MgTiAuPd [F-43m, No. 216] was studied in DFT-r2SCAN, where its DOS within ~0.2 eV of EF equals 0.782 states/eV per atom, its mean Fermi velocity ⟨vF⟩ equals 4.093 10⁵ m/s, its free-carrier plasma energy averaged over all directions equals 4.863 eV and its bulk resistivity × MFP, directional mean equals 9.655 10⁻¹⁶ Ω m².
TaTi₂N₃ [P6₃mc, No. 186] was studied in MACE-MPA-0 (machine-learned potential) (remark: without LO-TO splitting), where its highest optical phonon frequency at Γ equals 595 cm^-1.
Y₂Ag₂Se₃S [Cm, No. 8] (at p = 8 GPa) was studied in HISS, where its calculated lowest direct bandgap equals 2.726 eV.
Within DFT-HSE06, Hf₂ZnN [P6₃/mmc, No. 194] (at p = 1.5 GPa) (remark: without LO-TO splitting) is found to have a highest optical phonon frequency at Γ of 564 cm^-1.
CaSnN2 [P4/nmm] was studied in DFT (LDA) (remark: doubtful: it includes the strain energy of another functional's geometry), where its formation enthalpy equals -0.55 eV per atom.
As measured, unstrained AlPO4 (P3121) has a volume of 12.89 Å³/atom (diffraction). cristobalite-type aluminium orthophosphate [I-4, No. 82] (+0.75% uniaxial deformation along [100]) was studied in PET-MAD-S 1.6 (machine-learned potential), where its atomic volume equals 15.6 A^3/atom.
Fe3Ni2 [C2/m] was studied in DFT-r2SCAN, where its lowest optical-branch frequency at the BZ center (negative for an imaginary mode) equals 106.5 cm^-1.
Within DFT-PBEsol, Ga₃Al₂P₂Sb₃ [R3m, No. 160] is found to have a Hill-averaged shear modulus GH of 36.16 GPa, an E_Hill of 91.12 GPa, a single-crystal elastic constant C11 of 117.9 GPa, a single-crystal elastic constant C12 of 39.21 GPa, a single-crystal elastic constant C13 of 31.90 GPa and a single-crystal elastic constant C33 of 127.2 GPa.
Within DFT-r2SCAN, LiAgGa₂S₄ [I-42m, No. 121] is found to have an atomic volume of 20.6 A^3/atom.
Within DFT (LDA), paramontroseite vanadium(IV) oxide [Pnma, No. 62] ([001]–[100] shear strain: +1.8%) is found to have a DOS within ~0.4 eV of EF of 0.612 states/eV per atom, a spin polarisation of the electronic states near the Fermi level of 64.09 % and a maximum local spin moment of 0.976 Bohr magnetons.
As measured, unstrained Mg2SiO4 (Fd-3m) has a highest zone-centre phonon of 834 cm⁻¹ (Raman). Mg2SiO4 [Fd-3m] (+1% biaxial strain in the (110) plane) was studied in DFT-r2SCAN (remark: without LO-TO splitting), where its highest optical phonon frequency at Γ equals 821 cm^-1.
Experimentally, In2S (phase not stated) has a density of 5.87 g/cm³. In2S [P-3m1] was studied in DFT-r2SCAN, where its unit-cell parameter a equals 4.020 Å, its c-axis lattice parameter equals 5.477 Å, its theoretical density equals 5.668 g cm⁻³, its mean nearest-neighbor separation equals 2.844 Å and its mean interatomic distance between indium and its 3 nearest neighbouring atoms equals 2.844 Å.
Within DFT-r2SCAN, ordered Mg₀.₅Zn₀.₅O [I4₁/amd, No. 141] (-1.6% uniaxial deformation along [001]) is found to have a unit-cell parameter a of 4.250 Å, a c-axis lattice parameter of 8.380 Å, a theoretical density of 5.339 g cm⁻³, a mean nearest-neighbor separation of 2.078 Å, a d_min(Mg–first shell) of 2.062 Å and a longest Mg–X distance (X = first-shell neighbor) of 2.125 Å.
Ta₃Ru₄Al [Cmmm, No. 65] was studied in AM05 (remark: doubtful: it includes the strain energy of another functional's geometry), where its formation enthalpy equals -0.46 eV per atom.
Experiment gives CO2 (Pa-3) a volume of 14.82 Å³/atom (150 K, diffraction). CO₂ (carbon dioxide) [P4₃2₁2, No. 96] was studied in DFT-PBEsol, where its atomic volume equals 7.6 A^3/atom.
Zr₄FeNi [P4/mmm, No. 123] was studied in EAM (force field) (remark: without LO-TO splitting), where its highest optical phonon frequency at Γ equals 230 cm^-1.